WMoSTeSe<sub>2</sub> (space group Cm, no. 8) / vdW-DF-C09 (remark: doubtful: it includes the strain energy of another functional's geometry) / excess enthalpy over a mechanical mixture of Pm WMoSSe<sub>3</sub> and Pm WMoSTe<sub>3</sub>: 3.276 meV atom⁻¹
MnV2S6 (space group C2/m) / r²SCAN+D3(BJ) (remark: doubtful: it includes the strain energy of another functional's geometry) / enthalpy of formation: -0.90 eV per atom
AuCuGe<sub>4</sub>P<sub>4</sub> (space group P2/c, no. 13) / DFT-PBEsol / DOS within ~0.4 eV of E<sub>F</sub>: 0.303 states/eV per atom
Mg2Si (space group Pnma), Ga substituting for Si, 1 in 16 / MS-PBEl / DOS within ~0.4 eV of E<sub>F</sub>: 0.219 states/eV per atom
YMn2Si (space group R3m), neutral Mn vacancy (site 1 of 2), 32-atom cell / DFT-PBEsol / DOS within ~0.4 eV of E<sub>F</sub>: 0.847 states/eV per atom
wurtzite-stannite Cu<sub>2</sub>CdSiS<sub>4</sub>, Na incorporated on the Cd sublattice, 1 in 4 / DFT-PBEsol (remark: doubtful) / total spin moment m<sub>s</sub> of the cell: 0.127 μ_B / largest local spin magnetic moment μ<sub>spin</sub>: 0.009 μ_B
K<sub>2</sub>AuMnBr<sub>6</sub> (space group P-1, no. 2), Pb incorporated on the K sublattice, 1 in 6 / DFT-HSE06 / theoretical largest gap near E<sub>F</sub>: 1.984 eV / theoretical ε(lowest unoccupied) − ε(highest occupied): 0.797 eV / total spin moment m<sub>s</sub> of the cell: 13 μ_B / largest local spin magnetic moment μ<sub>spin</sub>: 4.585 μ_B
K<sub>4</sub>ZnSb<sub>2</sub> (space group R-3m, no. 166), (11-20)-oriented surface, 5.9 Å film / DFT-PBEsol / surface energy σ: 0.22 J m-2
D019 WCo<sub>3</sub> (space group P6<sub>3</sub>/mmc, no. 194), Nb incorporated on the W sublattice, 1 in 6 / PBEsol+SOC / DOS within ~0.4 eV of E<sub>F</sub>: 0.884 states/eV per atom / total spin moment m<sub>s</sub> of the cell: 5.147 μ_B / largest local spin magnetic moment μ<sub>spin</sub>: 0.363 μ_B / magnitude of the largest atomic orbital magnetic moment: 0.014 μ_B
Cu<sub>2</sub>CdSiSe<sub>4</sub> (space group Pmn2<sub>1</sub>, no. 31) / DD-RSH-CAM / theoretical largest gap near E<sub>F</sub>: 2.031 eV / theoretical ε(lowest unoccupied) − ε(highest occupied): 2.031 eV
K<sub>2</sub>CdSnS<sub>4</sub> (space group I-42m, no. 121) / PET-OMat-S (machine-learned potential) / enthalpy of formation: -0.86 eV per atom
HgGeF<sub>6</sub> (space group R-3, no. 148), Cl incorporated on the F sublattice, 1 in 24 / vdW-DF3-opt2 / theoretical largest gap near E<sub>F</sub>: 2.113 eV / theoretical ε(lowest unoccupied) − ε(highest occupied): 2.113 eV
Ru<sub>2</sub>Rh<sub>3</sub>Pt<sub>4</sub> (space group C2/m, no. 12), (1 0 0)-oriented surface, 21.8 Å film / BEEF-vdW (remark: doubtful: it includes the strain energy of another functional's geometry) / surface energy σ: 2.60 J m-2
HfNi2Si2 (space group I4/mmm), Ca substituting for Hf, 1 in 5 / OFR2 (remark: doubtful: it includes the strain energy of another functional's geometry) / substitutional energy: 0.79 eV
CePtSi (space group I4<sub>1</sub>md, no. 109), (1 0 0)-oriented surface, 8.1 Å film / DFT-r2SCAN / theoretical bandgap: 0.00 eV [lab value: bulk CePtSi (I41md): band gap 0 eV (a metal, no gap)]
Cd3ZnSe4 (space group Pm), Sb substituting for Cd (site 1 of 3), 1 in 12 / DFT-HSE06 / theoretical largest gap near E<sub>F</sub>: 1.526 eV / theoretical ε(lowest unoccupied) − ε(highest occupied): 0.000 eV
Nb<sub>2</sub>W<sub>3</sub>Mo<sub>6</sub> (space group C2/m, no. 12), (1 0 0)-oriented surface, 14.2 Å film / DFT-r2SCAN / work function φ: 3.95 eV
Zr<sub>5</sub>Pt<sub>3</sub> (space group P-4m2, no. 115) / DFT-HSE06 / DOS within ~0.4 eV of E<sub>F</sub>: 0.490 states/eV per atom
LiCa2NTe (space group C2/m) / PET-OMAD-S+D3(BJ) (machine-learned potential) / volume: 18.7 Å^3/atom
AgPb2ClBr4 (space group C2/m), (100) surface, 5.9 Å film / DFT-r2SCAN / surface energy σ: 0.28 J m-2
w-BN, Cl incorporated on the N sublattice, 2.78% Cl / SCAN+rVV10 (remark: doubtful: the cell's symmetry or starting geometry may have kept it from a lower structure) / total spin moment m<sub>s</sub> of the cell: 1.916 μ_B / largest local spin magnetic moment μ<sub>spin</sub>: 0.190 μ_B
MgHfIr2 (space group P4/mmm), (110) surface, 9.1 Å film / r²SCAN+SOC (remark: doubtful: it includes the strain energy of another functional's geometry) / surface energy σ: 2.15 J m-2
NbTe<sub>4</sub> (space group P4/mcc, no. 124) / SCAN / volume: 29.7 Å^3/atom [lab value: volume 28.88 Å³/atom (diffraction)]
A15 Mo<sub>3</sub>Pt (space group Pm-3n, no. 223), Bi incorporated on the Pt sublattice, 1 in 8 / DFT-r2SCAN / DOS within ~0.4 eV of E<sub>F</sub>: 0.916 states/eV per atom